Computed values

formula; symmetry; system; theory; remark; result; measured
yttrium monochloride; -; 2D form; PBEsol; -; "unit-cell edge length a 3.660 Å; mean distance to the closest neighbouring atom 2.743 Å; thickness t measured between outermost atomic centres 6.321 Å"; -
monoclinic strontium zinc tungstate; P2₁/c; -0.75% uniaxial strain along [010]; optB88-vdW; doubtful; reciprocal of the direction-averaged inverse hole effective mass 0.852 mₑ; -
trigonal NiZnInSb; P3m1; +0.5% biaxial strain in the (0001) plane; PBE; -; "unit-cell edge length a 4.264 Å; lattice parameter c 5.067 Å; ρ 7.508 g/cm3; mean distance to the closest neighbouring atom 2.602 Å; minimum first-shell distance around In 2.686 Å; largest In–ligand distance in the first coordination shell 2.863 Å"; -
CrNbN2; R-3m; at 15 GPa; PBEsol; -; ΔV/V -4.462 %; -
orthorhombic Pb₃SO₆; Cmcm; -; LAK; doubtful; reciprocal of the direction-averaged inverse hole effective mass 4.415 mₑ; -
epsilon-Ag₃Sn; Pmmn; -1.2% biaxial strain in the (001) plane; MACE-MPA-0 (machine-learned potential); -; mean atomic volume 19.3 Å^3/atom; unstrained Ag3Sn (Pmmn): volume 18.49 Å³/atom (diffraction)
cubic cesium lead tribromide; Pm3̄m; +3% uniaxial strain along [110]; PBEsol; -; calculated minimum direct band gap 1.364 eV; -
hexagonal KSn₂AsBr₂; P6̄m2; -; PET-MAD-S 1.6 (machine-learned potential); -; frequency of the lowest Γ-point optical mode (negative values denote imaginary frequencies) 45.18 cm^-1; -